[MGGAC] Al2Se3S2 (space group Cm), -2% [010] uniaxial strain: theoretical smallest direct gap = 2.797 eV
[DFT (r2SCAN)] GaInO3 (space group Cmcm): theoretical smallest direct gap = 1.978 eV [measured: GaInO3 (β-Ga2O3 type, C2/m): band gap 3.3 eV (approximate)]
[TPSSh] NiPbH6 (space group R-3m), biaxially strained by -1.2% in the (10-10) plane: theoretical smallest direct gap = 3.135 eV
[hybrid DFT (HSE06)] K2CuAuI6 (space group I4/mmm): theoretical smallest direct gap = 1.106 eV, median photon energy hν for optical transitions = 1.860 eV
[WC] ZrTiO4 (space group Pmmm): theoretical smallest direct gap = 1.920 eV [measured: ZrTiO4 (alloy, Pbcn): band gap 3.65 eV (diffuse reflectance at room temperature)]
[r²SCAN+D3(BJ)] AgCN (space group R3m), biaxially strained by +0.5% in the (11-20) plane (remark: doubtful: it relaxed to a cell whose proportions differ from the given one's by over 8%): theoretical smallest direct gap = 3.648 eV
[hybrid DFT (HSE06)] TlPbGeO3F (space group P-6m2), at 10 GPa: theoretical smallest direct gap = 3.566 eV
[GLLB-SC] ScGeBiTe4, sheet, +1% biaxial strain in its plane: theoretical smallest direct gap = 1.533 eV
[B3LYP] C2H7N3O2 (space group P-1): theoretical smallest direct gap = 5.531 eV
[HSE06+D3] Zr3Pt2S7Se3 (space group P3m1): theoretical smallest direct gap = 1.238 eV
[SCAN0] MgGeO3 (space group P21/m), +3% [010] uniaxial strain: theoretical smallest direct gap = 6.080 eV [measured: unstrained MgGeO3 (Pbca): optical gap 5.68 eV (polycrystal, 295 K, diffuse reflectance)]
[r²SCAN50] Cu6SnMoS8 (space group F-43m): theoretical smallest direct gap = 4.370 eV
[TASK] Cs2LiAlH6 (space group Fm-3m): theoretical smallest direct gap = 4.822 eV
[DD-RSH-CAM] CBr2Se4 (space group Pna21), at 0.5 GPa: theoretical smallest direct gap = 2.551 eV
[B3LYP+SOC] Mg3Hg4Se7 (space group R3m), R3m order with 14% unlike pairs: theoretical smallest direct gap = 0.621 eV
[hybrid DFT (HSE06)] CuAlSiTe4 (space group I-4), biaxially strained by -2% in the (001) plane: theoretical smallest direct gap = 2.163 eV